We ran r²SCAN on Al2WO6 (P-31m) (at 7.5 GPa) (remark: without LO-TO splitting) and found that its top zone-centre optical mode is 909 1/cm.
We ran r²SCAN on Cd3ZnSe3Te (Pm, monoclinic) (ε_biax = -1.6% in the (010) plane) (remark: without LO-TO splitting) and found that its top zone-centre optical mode is 216 1/cm.
When BaCaF4 (I4_1/amd, tetragonal) (at the lattice parameters of SrCaF4) is calculated with HSE06 (remark: without LO-TO splitting), the top zone-centre optical mode is 414 1/cm.
We ran GGA-PBEsol on TiIrGe (P-6m2, hexagonal) (uniaxial strain ε = +0.75% along [0001]) (remark: without LO-TO splitting) and found that its top zone-centre optical mode is 265 1/cm.
We ran GGA-PBEsol on MgHgF4 (P4/mmm, tetragonal) (remark: without LO-TO splitting) and found that its top zone-centre optical mode is 425 1/cm.
When In3BN4 (P-43m, cubic) is calculated with GFN1-xTB (tight binding) (remark: without LO-TO splitting), the top zone-centre optical mode is 661 1/cm.
We ran r²SCAN on MgZn4Se3Te2 (Cm, monoclinic) (+2% equibiaxial strain in (001), other strain components zero) (remark: without LO-TO splitting) and found that its top zone-centre optical mode is 277 1/cm.
When CaAuAs (P6_3mc, hexagonal) is calculated with GGA-PBEsol (remark: without LO-TO splitting), the top zone-centre optical mode is 225 1/cm.
We ran PBEsol0 on Ca4BiTe2Br (I4/mmm, tetragonal) (at 1 GPa) (remark: without LO-TO splitting) and found that its top zone-centre optical mode is 195 1/cm.
We ran PET-MAD-S 1.6 (machine-learned potential) on Ag2Zn3 (R-3m, rhombohedral) (remark: without LO-TO splitting) and found that its top zone-centre optical mode is 163 1/cm.
When Cu5Pd (R32, rhombohedral) is calculated with EAM (force field) (remark: without LO-TO splitting), the top zone-centre optical mode is 247 1/cm.
When CdZn4Se4Te (R3m, rhombohedral) (+1.6% equibiaxial strain in (11-20), other strain components zero) is calculated with Stillinger-Weber (force field) (remark: without LO-TO splitting), the top zone-centre optical mode is 317 1/cm.
We ran PET-OMAD-S (machine-learned potential) on Ti2ZrN3 (I4/mmm, tetragonal) (remark: without LO-TO splitting) and found that its top zone-centre optical mode is 598 1/cm.
We ran GGA-PBEsol on chalcopyrite CdGeAs2 (under +2.4% shear between [001] and [110]) (remark: without LO-TO splitting) and found that its top zone-centre optical mode is 262 1/cm. Measurements on CdGeAs2 (I-42d) find a highest zone-centre phonon of 274 cm⁻¹ (at room temperature, by Raman scattering, on a slice of an ingot).
When Heusler TiCu2Al (ε_biax = +1.6% in the (001) plane) is calculated with HISS (remark: without LO-TO splitting), the top zone-centre optical mode is 314 1/cm.
When CaCuPtSi2 (I-4m2, tetragonal) (ε_biax = -1.2% in the (001) plane) is calculated with HSEsol (remark: without LO-TO splitting), the top zone-centre optical mode is 416 1/cm.